Computed values

Task: estimate the r²SCAN result for SnZrZn4SiGeN8 [P1, no. 1].
Answer: mean electron effective mass 0.27 electron masses

Q: What does PBE give for the (11-20) facet of silver bismuth disulfide (AgBiS2) [R-3m, no. 166] (slab thickness = 8.1 Å)?
A: The surface energy is 0.27 J/m².

Q: What does PBE give for Al2PtCo [P4/mmm, no. 123]?
A: The density of states within about 0.4 eV of the Fermi level is 0.397 states/eV per atom, the spin polarisation near the Fermi level is 8.29 % and the largest spin moment on one atom is 0.781 μB.

Task: estimate the PBE+D4 result for the (001) surface of orthorhombic InS [Pnnm] (7.9 Å film) (remark: doubtful: it includes the strain energy of another functional's geometry).
Answer: surface energy 0.57 J/m²

Task: estimate the PBEsol result for AlGaAsSb [R3m, no. 160].
Answer: lattice constant a 4.172 Å and lattice constant c 20.50 Å

Task: estimate the HSE06@PBE result for Rb substituting for Cs in CsHSO4 [P21/c] (1 in 4).
Answer: calculated widest gap near the Fermi level 7.541 eV and calculated gap between filled and empty levels 7.541 eV

Q: What does PBE give for a nanosheet of Y2C2IBr?
A: The energy of mixing from YCBr and YCI as such sheets is 0.270 meV/atom.

Task: estimate the optB88-vdW result for the Fe3Mn2 (0 1 0) surface [Fmmm, no. 69] (slab thickness = 5.9 Å) (remark: doubtful).
Answer: work function 4.76 eV

Task: estimate the WC result for a Zn substitutional on In in InTi2N [P63/mmc, no. 194] (on 1 of 8 sublattice sites) (remark: doubtful: it includes the strain energy of another functional's geometry).
Answer: substitution energy 0.06 eV

Task: estimate the rSCAN result for the Sn2AuNi (10-10) surface [P-3m1, no. 164] (slab thickness = 10.8 Å).
Answer: work function 4.53 eV

Task: estimate the LDA result for a neutral Mo-site vacancy (next to 2 S, 2 Se and 2 Te) in Mo4S3Se2Te3 [Cm, no. 8] (24-atom supercell, elemental reference states).
Answer: formation energy 4.60 eV

When SrSi2 (I41/amd) is measured, the formation enthalpy is -0.4177 eV/atom (298 K, Knudsen effusion mass spectrometry and weight loss).
Task: estimate the LAK result for SrSi2 [P4132] (remark: doubtful: it includes the strain energy of another functional's geometry).
Answer: formation energy -0.32 eV per atom

Q: What does PBE give for the CuPt-type GaInAs2 (11-20) surface (slab thickness = 6.3 Å)?
A: The mean distance to the nearest neighbour is 2.528 Å, the distance between the film's outermost nuclei is 4.878 Å and the shortest distance between two atoms is 2.463 Å.

Q: What does PBE give for ZrSiGeO6 [P2, no. 3] (remark: doubtful)?
A: The hole mass (harmonic mean over directions) is 2.646 m_e.

Task: estimate the WC result for Zn3CdSe4 [P-43m, no. 215].
Answer: volume 24.4 Å³ per atom

Q: What does HSE06+D3(BJ) give for a neutral Si-site vacancy in SnSi4C5 [I-4, no. 82] (cell size N_atoms = 30) (remark: doubtful)?
A: The calculated widest gap near the Fermi level is 1.152 eV.

Q: What does LAK give for a Ga substitutional on Ge (next to 6 Ge, 2 Ti and 4 W) in TiWGe2 [Pmm2, no. 25] (dopant: Ga, 12.5%)?
A: The density of states within about 0.4 eV of the Fermi level is 0.416 states/eV per atom.

Q: What does vdW-DF2 give for a neutral W-site vacancy in WGeSi [I4mm, no. 107] (cell size N_atoms = 27)?
A: The density of states within about 0.4 eV of the Fermi level is 0.214 states/eV per atom.

Task: estimate the r²SCAN result for the Zn4S3Se (11-20) surface [P3m1, no. 156] (slab thickness = 5.7 Å).
Answer: ionization potential 6.37 eV

Task: estimate the LDA result for the NiCoSi4 (1 0 1) surface [P4/mmm, no. 123] (slab thickness = 6.2 Å).
Answer: work function 5.09 eV

Q: What does PBE give for a neutral Hf-on-Zr antisite in ZrHf2Se6 [P-3m1, no. 164] (cell size N_atoms = 36)?
A: The calculated widest gap near the Fermi level is 0.217 eV and the calculated gap between filled and empty levels is 0.217 eV.

Q: What does optB88-vdW give for the SnGe (1 1 0) surface [F-43m, no. 216] (H-passivated thin film, t = 11.0 Å) (remark: doubtful: it includes the strain energy of another functional's geometry)?
A: The surface energy relative to the bulk and H2 molecules is 0.524 J/m².

Q: What does PBEsol give for a neutral Te-site vacancy (site 4 of 5) in Ge2BiSbTe5 [Cm, no. 8] (36-atom supercell, elemental reference states)?
A: The formation energy is 1.50 eV.

Q: What does PBE+D3(BJ) give for a sheet of Ta2SiS2 [R-3m] (1 layer)?
A: The work function is 5.02 eV.

Task: estimate the PET-OMAD-S (machine-learned potential) result for an As substitutional on Te in Cu2Li2SeTe [P4mm, no. 99] (on 1 of 4 sublattice sites).
Answer: substitution energy 0.36 eV

Q: What does PBE+D3(BJ) give for the rocksalt potassium fluoride (1 1 0) surface (slab thickness = 16.9 Å)?
A: The electron affinity is 0.90 eV.

Q: What does HSE06 give for the HgCd2SeTe2 (11-20) surface [P3m1, no. 156] (slab thickness = 6.8 Å)?
A: The ionization potential is 5.78 eV.

Q: What does PBE+D3(BJ) give for Cl substituting for S (next to 3 Mo) in TiMoS4 [P-6m2] (6.25% Cl)?
A: The density of states within about 0.4 eV of the Fermi level is 0.248 states/eV per atom.

Task: estimate the PBE result for a neutral Co-site vacancy in Co2SrAs2 [I4/mmm, no. 139] (cell size N_atoms = 25).
Answer: density of states within about 0.4 eV of the Fermi level 0.700 states/eV per atom, spin polarisation near the Fermi level 12.52 %, net spin moment of the cell 3.75 μB and largest spin moment on one atom 0.653 μB

Task: estimate the GW (G₀W₀@PBE) result for YLaCl6 [P-6, no. 174] (remark: doubtful).
Answer: calculated band gap 8.29 eV

Q: What does PBE+D3 give for the BeSiP2 (11-20) surface [R3m, no. 160] (slab thickness = 7.2 Å)?
A: The electron affinity is 4.81 eV.

Q: What does PBEsol+D3(BJ) give for a neutral interstitial H atom in cubic lithium sulphide (cell size N_atoms = 48) (remark: doubtful: differences from other cells or methods may come from unequal k-meshes, smearings or other settings)?
A: The largest spin moment on one atom is 0.182 μB.